Task: estimate the PET-OMat-S (machine-learned potential) result for tetragonal TaMnC (I-4m2) (remark: not the ground state).
Answer: B_0 100 GPa

Task: estimate the GGA-PBEsol result for rhombohedral Sc2GaAlS6 (R3).
Answer: Debye temperature from elastic constants 359.8 K

Task: estimate the r²SCAN result for monoclinic YScAl4N6 (Cm) (-0.75% biaxial strain in the (001) plane).
Answer: largest Sc–ligand distance in the first coordination shell 2.259 angstrom and lattice strain Δd/d_0 of the (001) planes 1.792 %

Q: What does revTPSS give for orthorhombic Fe2Pt3Ni3 (Cmmm)?
A: The density of states within about 0.2 eV of the Fermi energy is 0.733 states/eV per atom, the spin polarization P close to the Fermi level is -54.44 % and the largest atomic spin magnetic moment is 3.180 μB.

Q: What does PBE+D3(BJ) give for trigonal In2Ga6TeSe7 (P3m1) (+5.4% shear strain between [1-100] and [0001])?
A: The mean nearest-neighbour distance is 2.529 angstrom, the shortest In–neighbor distance in the first coordination shell is 2.623 angstrom and the largest In–ligand distance in the first coordination shell is 2.629 angstrom.

Task: estimate the Stillinger-Weber (force field) result for orthorhombic HgZn3Se2Te2 (Pmm2) (+1.5% uniaxial strain along [100], other dimensions held) (remark: without LO-TO splitting).
Answer: top zone-centre optical mode 303 cm⁻¹

Task: estimate the PET-MAD-S 1.6 (machine-learned potential) result for cubic MgAg2 (Fd-3m).
Answer: heat of formation -0.06 eV/atom

Q: What does SevenNet-l3i5 (machine-learned potential) give for cubic perovskite SrRuO3 (remark: not the ground state)?
A: The volume is 12.7 Å^3/atom.
When SrRuO3 (Pnma) is measured, the volume is 12.08 Å³/atom (diffraction).

Task: estimate the LDA result for orthorhombic Hf2ZrNbO8 (Pmm2) (-2.4% biaxial strain in the (010) plane).
Answer: calculated band gap 0.00 eV

Q: What does LDA give for monoclinic Sr3Si2Sb4 (C2/c) (remark: doubtful: it includes the strain energy of another functional's geometry)?
A: The heat of formation is -0.61 eV/atom.

Q: What does LDA give for orthorhombic SrCaPb2O6 (Imm2)?
A: The hole eff. mass (directional harmonic avg.) is 0.963 m_e.

Task: estimate the r²SCAN result for rhombohedral AgCu2Sn (R3m) (at 4 GPa).
Answer: a-axis length 4.412 angstrom, lattice constant c 21.75 angstrom, density 9.609 g/cm^3, mean nearest-neighbour distance 2.601 angstrom, shortest Cu–neighbor distance in the first coordination shell 2.552 angstrom and largest Cu–ligand distance in the first coordination shell 3.211 angstrom

Task: estimate the PW91 result for tetragonal MgZnSi2As4 (I-4).
Answer: conduction-band effective mass 0.10 m_e

Task: estimate the GGA-PBEsol result for tetragonal BaCdAsF (P4/nmm) (+1% uniaxial strain along [001]) (remark: doubtful).
Answer: static k value 19.4

Q: What does GGA-PBEsol give for cubic NbP (Fm-3m)?
A: The volume is 15.8 Å^3/atom.

Task: estimate the GGA-PBEsol result for tetragonal BaPd2CTe (P4mm).
Answer: heat of formation -0.09 eV/atom